Simulation summary

Task: estimate the PBEsol result for CoNiGeSi in P21 ((001) in-plane biaxial strain of +2%).
Answer: volume 11.8 Å^3/atom

Q: What does PET-OMAD-S+D3(BJ) (machine-learned potential) give for ordered W0.5Mo0.5S1.5Se0.5 in P3m1 ((0001) in-plane biaxial strain of +0.8%)?
A: The volume is 17.2 Å^3/atom.

Task: estimate the GFN1-xTB (tight binding) result for ordered Ge0.375Si0.625 in Pmm2 ((001) in-plane biaxial strain of +3%).
Answer: volume 23.5 Å^3/atom

Q: What does PW91 give for willemite-II trisilicon tetranitride ((001) in-plane biaxial strain of -1%)?
A: The volume is 9.7 Å^3/atom.
In the lab, unstrained Si3N4 (P63/m) shows a volume of 10.39 Å³/atom (150 K, diffraction).

Task: estimate the MACE-MPA-0 (machine-learned potential) result for Mn2CoNi in P4/mmm.
Answer: volume 12.3 Å^3/atom

Task: estimate the PBEsol result for NiPtAg2Cu4 in P4/mmm.
Answer: volume 13.0 Å^3/atom

Task: estimate the PW91 result for rock salt titanium(III) nitride in Fm-3m (uniaxial strain ∥ [001]: +2%).
Answer: volume 9.7 Å^3/atom
Experiment gives unstrained TiN (Fm-3m) a volume of 9.49 Å³/atom (diffraction).

Task: estimate the PET-OMat-S (machine-learned potential) result for cubic perovskite calcium titanium trioxide.
Answer: volume 11.8 Å^3/atom
When CaTiO3 (Pnma) is measured, the volume is 11.18 Å³/atom (diffraction).

Q: What does r2SCAN give for Hg2SbI in P-6m2 (at p = 0.5 GPa)?
A: The volume is 30.3 Å^3/atom.

Task: estimate the LDA result for GaB2N2Sb in Cm.
Answer: volume 18.2 Å^3/atom

Q: What does PET-OMAD-S (machine-learned potential) give for t-hafnium(IV) oxide ((001) in-plane biaxial strain of +1%)?
A: The volume is 11.0 Å^3/atom.
In the lab, unstrained HfO2 (P21/c) shows a volume of 11.53 Å³/atom (diffraction).

Q: What does MACE-MPA-0 (machine-learned potential) give for Na2NiAs2 in Cmcm?
A: The volume is 22.1 Å^3/atom.

Task: estimate the PBE+D3(BJ) result for TiSnS2Se2 in P2/m.
Answer: volume 21.9 Å^3/atom

Q: What does PBEsol give for cubic perovskite SrTaO3 in Pm-3m?
A: The volume is 13.0 Å^3/atom.

Q: What does PET-OMAD-S+D3(BJ) (machine-learned potential) give for SnGeS4 in P2/m?
A: The volume is 19.5 Å^3/atom.

Task: estimate the PBEsol result for ordered AlTe0.25Se0.25S0.5 in Fmm2.
Answer: volume 22.6 Å^3/atom

Task: estimate the CHGNet 0.3.0 (machine-learned potential) result for Th2SbN2 in I4/mmm ((001) in-plane biaxial strain of -2%).
Answer: volume 22.3 Å^3/atom
In the lab, unstrained Th2SbN2 (I4/mmm) shows a volume of 22.25 Å³/atom (diffraction).

Q: What does EAM (force field) give for Co2Ag in I4/mmm ((001) in-plane biaxial strain of -1.2%)?
A: The volume is 13.2 Å^3/atom.

Task: estimate the PBE result for ordered Ba0.5Sr0.5ZrO3 in P4/mmm (P4/mmm-ordered, unlike-pair fraction 33%) (remark: doubtful: the cells may differ in a second way, such as a distortion that only some of them made, so their differences needn't come from the stated change).
Answer: volume 14.9 Å^3/atom

Task: estimate the MACE-MPA-0 (machine-learned potential) result for NbCrCSi in Pmm2.
Answer: volume 12.2 Å^3/atom

Q: What does PBE give for Hg2AuBi in F-43m?
A: The volume is 24.7 Å^3/atom.

Q: What does PET-OMAD-S+D3(BJ) (machine-learned potential) give for ε-indium(II) selenide in P-6m2 ((0001) in-plane biaxial strain of +1%)?
A: The volume is 27.7 Å^3/atom.

Q: What does PBEsol give for Co3Pd3In2Sb2 in Pmm2?
A: The volume is 16.8 Å^3/atom.

Task: estimate the PBEsol result for ordered Mg0.5Cd0.5Te0.75Se0.25 in C2 ((001) in-plane biaxial strain of -1%).
Answer: volume 31.7 Å^3/atom

Task: estimate the AM05 result for ordered Ca0.5Sr0.5SnO3 in P4/mmm (at p = 6 GPa).
Answer: volume 13.0 Å^3/atom

Q: What does PBEsol give for B2 TiCu in Pm-3m (started as P4/mmm)?
A: The volume is 14.0 Å^3/atom.
As measured, TiCu (P4/mmm) has a volume of 14.08 Å³/atom (diffraction).

Q: What does PBEsol give for YGa4N5 in C2/m?
A: The volume is 10.5 Å^3/atom.

Task: estimate the r²SCAN+SOC result for K2InBO4 in F-43m.
Answer: volume 15.9 Å^3/atom

Task: estimate the r²SCAN+rVV10 result for GeBi3GaSe7 in P3m1.
Answer: volume 26.3 Å^3/atom

Task: estimate the PET-OMat-S (machine-learned potential) result for Ti5Te4 in I4/m (at p = 4 GPa).
Answer: volume 20.6 Å^3/atom
Measurements on Ti5Te4 (I4/m) at ambient pressure find a volume of 21.65 Å³/atom (diffraction).

Task: estimate the LDA result for chalcopyrite copper aluminium disulphide in I-42d (uniaxial strain ∥ [001]: -1%).
Answer: volume 17.7 Å^3/atom
Measurements on unstrained CuAlS2 (I-42d) find a volume of 18.38 Å³/atom (diffraction).

Q: What does PBEsol give for V4GaS8 in F-43m?
A: The volume is 16.7 Å^3/atom.
In experiments on it, the volume is 17.34 Å³/atom (diffraction).